Calculated properties

Q: What does r2SCAN give for monoclinic cesium chlorochromate (CsCrO3Cl) (P2_1/c, monoclinic)?
A: The volume is 22.8 Å³/atom.

Q: What does r2SCAN give for hexagonal AlTi2V2N3 (P6_3/mmc, hexagonal)?
A: The volume is 10.8 Å³/atom.

Q: What does r2SCAN+D4 give for Sb4SeS2 (R-3m)?
A: The volume is 27.2 Å³/atom.

Task: estimate the r2SCAN result for tetragonal Mg2Ir5AlB2 (P4/mbm, tetragonal).
Answer: volume 12.9 Å³/atom

Q: What does r2SCAN give for C40 HfSn2?
A: The volume is 22.2 Å³/atom.

Q: What does r2SCAN give for monoclinic TiVO4 (C2/m, monoclinic)?
A: The volume is 10.2 Å³/atom.

Q: What does r2SCAN+U give for triclinic MnTi7F24 (P-1, triclinic)?
A: The volume is 14.1 Å³/atom.

Q: What does r2SCAN give for AgTiF6 (P-1)?
A: The volume is 13.8 Å³/atom.
Experimentally, it has a volume of 14.10 Å³/atom (diffraction).

Task: estimate the r2SCANh result for monoclinic PbHg8Zn7O16 (C2/m, monoclinic) (no spin).
Answer: volume 14.1 Å³/atom

Task: estimate the HSE06 result for tetragonal Ag2MgSiS4 (I-42m, tetragonal).
Answer: volume 21.9 Å³/atom

Task: estimate the r2SCAN result for monoclinic Ta8N13 (Pm, monoclinic) (no spin).
Answer: volume 12.9 Å³/atom

Q: What does r2SCAN give for Zr6ZnTe2 (P-62m)?
A: The volume is 21.8 Å³/atom.

Task: estimate the r2SCAN result for tetragonal ThFeCo4Si3 (P4/mmm, tetragonal).
Answer: volume 13.5 Å³/atom

Q: What does PBEsol give for hexagonal Co2Ta9S6 (P-62m, hexagonal)?
A: The volume is 17.4 Å³/atom.

Q: What does HSEsol give for tetragonal Mg8Hg8Zn15BeSe32 (P-4, tetragonal)?
A: The volume is 24.5 Å³/atom.

Q: What does r2SCAN give for orthorhombic thorium sesquisulfide (Th2S3) (Pnma, orthorhombic)?
A: The volume is 23.5 Å³/atom.
When it is measured, the volume is 23.61 Å³/atom (diffraction).

Task: estimate the r2SCAN result for tellurobismuthite (bismuth telluride).
Answer: volume 36.5 Å³/atom
In experiments on it, the volume is 33.87 Å³/atom (diffraction).

Q: What does HSE06+D3 give for ZrSe2S (P21/m)?
A: The volume is 21.3 Å³/atom.

Q: What does r2SCAN give for hexagonal Lu3PtAl3Ge2 (P-62m, hexagonal)?
A: The volume is 18.7 Å³/atom.

Q: What does r2SCAN+U give for rhombohedral MnZrO3 (R3c, rhombohedral)?
A: The volume is 12.2 Å³/atom.

Task: estimate the r2SCAN result for LiLaSe2 (R-3m).
Answer: volume 26.1 Å³/atom

Q: What does r2SCAN give for triclinic Li11Nb12O36 (P1, triclinic)?
A: The volume is 10.8 Å³/atom.

Task: estimate the r2SCAN result for tetragonal Mn5ZnGa4 (P4/mmm, tetragonal).
Answer: volume 14.1 Å³/atom

Task: estimate the HSE06 result for CsLa3O5 (Pnma).
Answer: volume 21.4 Å³/atom